Calculated properties

When Tl2Cu2SnS4 (Ibam) is measured, the volume is 22.58 Å³/atom (175 K, diffraction). According to DFT-PBE, Tl2Cu2SnS4 (space group Ibam) has an atomic volume of 24 A^3/atom. Experimentally, Ta (Im-3m) has a bulk modulus of 200 GPa. According to revPBE+D3, bcc Ta has a B_0 of 210 GPa. In experiments on ZnO (P63mc), the band gap is 3.2 eV (bulk). According to B3LYP, wurtzite ZnO (on the r2SCAN structure) has a calculated E_g^dir of 2.88 eV. According to BLYP, CeN (space group Fm-3m) has a m_spin(Ce) of 0.48 Bohr magnetons. According to rev-vdW-DF2, BaV2O6·H2O (space group P212121, orthorhombic) has a ΔH_f of -2.3 eV per atom. When K2B4O7 (P-1) is measured, the volume is 11.92 Å³/atom (diffraction). According to PET-OMat (a learned potential that was trained on PBE), at its own relaxed structure and not DFT's, K2B4O7 (space group P-1, triclinic) has an atomic volume of 13 A^3/atom. Experimentally, LiCl (Fm-3m) has a refractive index of 1.662 (at 589 nm, 298 K). According to r²SCAN+D3, rock-salt LiCl (space group Fm-3m) (remark: of the electrons alone, at long wavelengths) has an optical index n of 1.69 and an optical anisotropy Δn of 0.000. At the LAK level, tolbachite (CuCl2) shows a calculated bandgap of 1.4 eV. Experimentally, RbAuI3 (C2/m) has a band gap of 1.11 eV (distorted double perovskite, monoclinic, powder absorption spectroscopy). At the PBE0 level, RbAuI3 (space group C2/m, monoclinic) (on the r2SCAN+rVV10 structure) shows a calculated bandgap of 1.4 eV. At the DFT-r2SCAN level, K3GdF6 (space group P21/c, monoclinic) (remark: the highest of several in any direction; with HSE06's ε∞) shows an ω_LO(Γ) of 441 cm-1. Measurements on CuFeS2 (I-42d) find an ordered moment of 3.8 μB (chalcopyrite, for Fe). At the vdW-DF3-opt2 level, chalcopyrite CuFeS2 shows a m_spin(Fe) of 2.81 Bohr magnetons. At the DFT-r2SCAN level, Cs2W3O9(TeO3) (space group P63, hexagonal) shows a cohesive energy of 5.61 eV per atom.